DFT results

Q: What does optB88-vdW give for Sn7S2Se2Te3 (space group No. 166) (remark: doubtful: it includes the strain energy of another functional's geometry)?
A: The ΔH_f is -0.46 eV per atom.

Task: estimate the DFT (PBEsol) result for Ru2Ge (space group P-62m).
Answer: ΔH_f 0.04 eV per atom

Q: What does vdW-DF3-opt1 give for intermetallic LaCuAuGa2 (space group No. 119)?
A: The ΔH_f is -0.56 eV per atom.

Q: What does r2SCAN meta-GGA give for indium nickel gallium fluoride (InNiGaF6) (space group No. 149)?
A: The ΔH_f is -2.43 eV per atom.

Q: What does PET-OMat-S (machine-learned potential) give for cadmium zinc telluride (Cd2Zn3Te5) (space group No. 119)?
A: The ΔH_f is -0.46 eV per atom.

Q: What does DFT (PBEsol) give for intermetallic CoNiCu3Al5 (space group No. 99)?
A: The ΔH_f is -0.39 eV per atom.

Task: estimate the DFT (PBEsol) result for intermetallic Mg2GdAg (space group No. 139).
Answer: ΔH_f -0.10 eV per atom

Q: What does PET-MAD-S 1.6 (machine-learned potential) give for Ag2CuSbTe4 (space group No. 82)?
A: The ΔH_f is -0.06 eV per atom.

Q: What does optB88-vdW give for titanium vanadium selenide (Ti2VSe6) (space group No. 12) (remark: doubtful: it includes the strain energy of another functional's geometry)?
A: The ΔH_f is -1.06 eV per atom.

Q: What does r2SCAN meta-GGA give for TiNi6Zn (space group P-6m2)?
A: The ΔH_f is -0.24 eV per atom.

Task: estimate the MS-B86bl result for Mg2CuAs2O8 (space group No. 2) (remark: doubtful: it includes the strain energy of another functional's geometry).
Answer: ΔH_f -1.58 eV per atom

Q: What does PET-OMat-S (machine-learned potential) give for MoSe2 (space group P21/m) (remark: doubtful: it includes the strain energy of another functional's geometry)?
A: The ΔH_f is -0.55 eV per atom.
In experiments on MoSe2 (P63/mmc), the formation enthalpy is -234.2 kJ/mol (powder, 298.15 K, fluorine-combustion calorimetry).

Q: What does r2SCAN+rVV10 give for Ru3MoN2 (space group P3m1)?
A: The ΔH_f is 0.30 eV per atom.

Q: What does r2SCAN meta-GGA give for intermetallic VFe5Al2 (space group No. 166) (remark: doubtful: the cell isn't fully relaxed)?
A: The ΔH_f is -0.14 eV per atom.

Task: estimate the r2SCAN meta-GGA result for intermetallic Sn2CdBi2 (space group No. 139).
Answer: ΔH_f 0.24 eV per atom

Task: estimate the DFT-LDA result for stannite-type Cu2MnSnS4 (remark: doubtful: it includes the strain energy of another functional's geometry).
Answer: ΔH_f -0.50 eV per atom

Task: estimate the PET-MAD-S 1.6 (machine-learned potential) result for RbNaGeF6 (space group No. 149).
Answer: ΔH_f -2.97 eV per atom

Q: What does r2SCAN meta-GGA give for CrRh4 (space group I4/m)?
A: The ΔH_f is -0.09 eV per atom.

Q: What does SevenNet-l3i5 (machine-learned potential) give for intermetallic WAl12 (space group No. 204)?
A: The ΔH_f is -0.11 eV per atom.

Q: What does r2SCAN meta-GGA give for barium zinc silicide (BaZn2Si) (space group No. 160)?
A: The ΔH_f is -0.22 eV per atom.

Task: estimate the HSE06 hybrid DFT result for Mo3GaC2 (space group P63/mmc).
Answer: ΔH_f -0.02 eV per atom

Task: estimate the r2SCAN meta-GGA result for magnesium vanadium nitride (MgVN2) (space group No. 194).
Answer: ΔH_f -1.21 eV per atom

Q: What does SevenNet-0 (machine-learned potential) give for ErNiGa5 (space group P4/mmm)?
A: The ΔH_f is -0.48 eV per atom.

Task: estimate the SevenNet-0+D3(BJ) (machine-learned potential) result for C28H26Si2 (space group No. 2).
Answer: ΔH_f -0.04 eV per atom